DFT results

## TaRuIrCo [Pmmm], under uniaxial strain of +3.6% in the [010] direction, other dimensions fixed
vdW-DF-cx results
electronic DOS in a window of about ±0.2 eV centered on the Fermi energy: 0.923 states/eV per atom
average v$_F$: 3.662 10⁵ m/s

## TaPbSe$_2$ [P$\bar{6}$m2], at p = 1 GPa
DFT (PBE) results
theoretical bandgap: 0.0 eV
observed: TaPbSe2 (P-6m2) at ambient pressure: band gap = 0 eV (a metal, no gap)

## Sr$_3$GeSe [P3m1]
DFT (PBE) results
formation energy from the elements: -0.9 eV per atom

## double perovskite Cs$_2$AgInBr$_6$ [Fm$\bar{3}$m], at p = 1.5 GPa
HSE06 hybrid DFT results
theoretical bandgap: 1.1 eV
observed: Cs2AgInBr6 (Fm-3m) at ambient pressure: optical gap = 2.36 eV (powder, diffuse reflectance)